When F2Zn (P42/mnm) is measured, the bulk modulus is 110.54 GPa (rutile, 298 K, adiabatic, Hill average of single-crystal constants, ultrasonic pulse). revPBE+D3 predicts that rutile F2Zn has a compression modulus of 97 GPa.
In the lab, InLiS2 (Pna21) shows a volume of 22.43 Å³/atom (diffraction). vdW-DF3-opt2 gives orthorhombic InLiS2 an atomic volume of 23 Å3/atom.
r²SCAN+rVV10 gives Na3As-type Na3Sb an energy of cohesion of 2.11 eV atom⁻¹.
When CdI6Tl4 (P4/mnc) is measured, the band gap is 2.8 eV. r²SCANh gives CdI6Tl4 in P4/mnc, No. 128 a computed band gap of 3.0 eV.
As measured, SnO2 (P42/mnm) has a longitudinal speed of sound of 6.91 km/s (rutile, polycrystal), a transverse speed of sound of 3.75 km/s (polycrystal, ultrasonic) and a Debye temperature of 570 K. r²SCAN+D4 gives rutile SnO2 in P42/mnm a longitudinal sound speed c_l of 7.03 km s⁻¹, a shear sound velocity of 3.78 km s⁻¹ and a θ_D of 535 K.
Experimentally, CuGeLa3Se7 (P63) has a volume of 25.46 Å³/atom (diffraction). SCAN gives CuGeLa3Se7 in P63, No. 173 an atomic volume of 26 Å3/atom.
In experiments on NY (Fm-3m), the volume is 14.50 Å³/atom (diffraction). B3LYP predicts that rock-salt NY has an atomic volume of 15 Å3/atom.
In the lab, NiO (Fm-3m) shows an ordered moment of 2 μB (for Ni, bulk). r²SCANh gives rock-salt NiO a spin moment of nickel of 1.65 μ_B.